RbSbTe<sub>2</sub> [R3m, #160] / HSE03 / calculated energy band gap 0.9 eV
tetragonal rutile VO<sub>2</sub> / mBEEF / volume per atom 10 A^3/atom; vs experimental value: volume = 9.77 Å³/atom (diffraction)
SnCdSTe [Cm, #8] / BEEF-vdW / volume per atom 33 A^3/atom
AlInWO₆ [P312], (101̄0) in-plane biaxial strain of -2% / DFT-PBEsol / E<sub>strain</sub> 10.93 meV atom⁻¹ / average in-plane normal stress (+ tensile, − compressive) -8.474 GPa
Pt<sub>2</sub>NbMg [P4/mmm, #123] / DFT (r2SCAN) / E<sub>f</sub> -0.8 eV per atom
BiGa<sub>2</sub>Ir<sub>4</sub>Nb<sub>4</sub>Sb [I-4, #82] / hybrid DFT (HSE06) (remark: without LO-TO splitting) / highest optical phonon frequency at Γ 261 1/cm
ZnRh<sub>2</sub>Nb [P4/mmm, #123] / DFT-PBEsol / volume per atom 14 A^3/atom
Zn<sub>3</sub>Rh<sub>2</sub>IrZr<sub>3</sub> [P-62m, #189] / MACE-MPA-0 (machine-learned potential) / volume per atom 17 A^3/atom
Sn<sub>2</sub>CrTiO<sub>8</sub> [Immm, #71] / DFT (LDA) (remark: doubtful: it includes the strain energy of another functional's geometry) / E<sub>f</sub> -2.3 eV per atom
Mg<sub>2</sub>SeTe [P4/mmm, #123], applied [100]–[001] shear of +3.38% / DFT-PBEsol / E<sub>strain</sub> 2.836 meV atom⁻¹ / shear stress 1.164 GPa
La2Au [R-3m], on the lattice of La2Rh / DFT-PBEsol (remark: doubtful: it relaxed to a cell whose proportions differ from the given one's by over 8%) / electronic density of states near the Fermi level (within about 0.2 eV) 1.075 states/eV per atom / Fermi-surface average of v<sub>F</sub> 3.506 10⁵ m/s / Drude plasma energy ħω_p averaged over directions 3.967 eV / unscreened plasma energy in the basal plane 3.827 eV / Drude plasma energy ħω_p along the c axis 4.234 eV / ρ × λ (directional average) 13.64 10⁻¹⁶ Ω m²
NaO<sub>4</sub>Cl [I-42m, #121] / DFT (r2SCAN) / volume per atom 13 A^3/atom; vs experimental value: NaO4Cl (Cmcm): volume = 13.58 Å³/atom (diffraction)